Compound; Space group; System; Functional; Remark; Computed band gap [eV]; experimental value
natalyite (NaVSi2O6); -; -; r2SCAN0; -; 4.8; -
zinc-blende ZnS; F-43m; -; r2SCAN-L; -; 2.4; band gap 3.7 eV (zincblende, 300 K)
cubic dilithium sulfide; -; -; HSE06 hybrid DFT; -; 4.3; -
Na2Ga2GeS6; Fdd2; -; vdW-DF2; -; 2.0; band gap 3.1 eV
Ag2WO4; Pnn2; -; PBE+U; -; 1.6; optical gap 3.22 eV (at an unstated temperature, on a commercial sample)
tungsten(IV) chloride; C2/m; -; HSEsol; -; 1.2; -
natrotantite (Na2Ta4O11); -; on the r2SCAN structure; PBE0; -; 5.8; band gap 4.3 eV (powder)
Ba2ZrS4; I4/mmm; -; r2SCAN0; -; 2.3; -
hashemite (barium chromate(VI)); -; on the r2SCAN structure; LC-ωPBE; -; 9.9; band gap 2.6 eV
BiCuOSe; P4/nmm; on the r2SCAN structure; r2SCAN0; -; 2.0; band gap 0.8 eV (ZrSiCuAs type, indirect)
trimagnesium diantimonide; P-3m1; on the r2SCAN+rVV10 structure; PBE0; -; 1.2; band gap 0.82 eV (α, 298 K)
tetragonal TlSe; I4/mcm; on the r2SCAN+rVV10 structure; evGW0; -; 0.8; band gap 0.74 eV (298 K)
Ba3NiSb2O9; P63mc; -; HSE06 hybrid DFT; -; 2.5; -
pseudo-hollandite TlCr5Se8; -; -; DFT (PBE); -; 0.2; -
cubic silver orthomolybdate; -; on the r2SCAN structure; an optimally tuned hybrid with spin-orbit coupling; -; 4.8; optical gap 3.38 eV (the highest of five samples, the lowest being 3.30 eV, at an unstated temperature, by diffuse reflectance, on a powder)
CaB3O3(OH)5·4H2O; P21/c; -; HSE06+D3; -; 7.0; -
diphosphorus pentaselenide; P2_1/c; -; revPBE+D3; -; 0.8; -
Rh2O3; R-3c; on the r2SCAN structure; QSGW; -; 2.5; optical gap 1.22 eV (corundum, 298 K, indirect, reflectance)
Pb2VO2(SeO3)2Cl; P21; on the r2SCAN structure; HSE06 hybrid DFT; -; 2.5; Pb2VO2(SeO3)2Cl (monoclinic): band gap 2.41 eV
K2Ce(PO4)2; I4_1/amd; on the r2SCAN structure; HSE06 hybrid DFT; -; 3.2; K2Ce(PO4)2 (P21/c): band gap 2.46 eV (optical absorption)
cubic dimagnesium germanide; -; on the r2SCAN structure; an optimally tuned hybrid with spin-orbit coupling; -; 0.5; band gap 0.54 eV (antifluorite, 298 K, indirect)
defect chalcopyrite zinc indium telluride; -; on the r2SCAN+rVV10 structure; DD-RSH-CAM with spin-orbit coupling; -; 1.7; band gap 1.4 eV (indirect, photoconductivity)
rock-salt yttrium(III) nitride; -; on the r2SCAN structure; G0W0@r2SCAN; -; 1.2; band gap 1.5 eV
rock-salt CaS; Fm-3m; -; rev-vdW-DF2; -; 2.3; band gap 4.41 eV
HgCl2; Pnma; on the r2SCAN+rVV10 structure; G0W0@r2SCAN; -; 5.2; band gap 4.4 eV
monoclinic samarium sesquioxide; -; -; r2SCAN+D3; 4f levels left out; 4.3; Sm2O3 (B-form, C2/m): optical gap 5.04 eV (film, 298 K, UV absorption edge)
spinel cadmium thioindate; -; -; HSEsol; -; 2.3; band gap 2.3 eV (thiospinel, powder, UV-vis/NIR diffuse reflectance)
K2AgVS4; Fddd; on the r2SCAN+rVV10 structure; LC-ωPBE; -; 7.0; -
cubic spinel cadmium indium oxide; -; on the r2SCAN structure; G0W0@r2SCAN; -; 2.7; -
Na2In2GeS6; Cc; on the r2SCAN+rVV10 structure; CAM-B3LYP; -; 6.1; band gap 3.17 eV (powder, 298 K, UV-vis diffuse reflectance)
palladium monoselenide; P4_2/mbc; on the r2SCAN structure; PBE0; -; 1.5; PdSe (B34, P42/m): band gap 0.2 eV (polycrystal, thermal gap, n-type)
Nd4InSbS9; P4_32_12; on the r2SCAN structure; r2SCAN0; 4f levels left out; 4.1; Nd4InSbS9 (tetragonal): band gap 2.12 eV